r2SCAN gives Ag5FCl4 in I4/mmm (biaxially strained by +3% in the (100) plane) a theoretical lowest direct band-gap energy E_dir of 1.517 eV.
Experiment gives InGaS3 (P61) a band gap of 2.73 eV (imaging spectroscopic ellipsometry). PBEsol gives InGaS3 in R32 a theoretical lowest direct band-gap energy E_dir of 0.602 eV.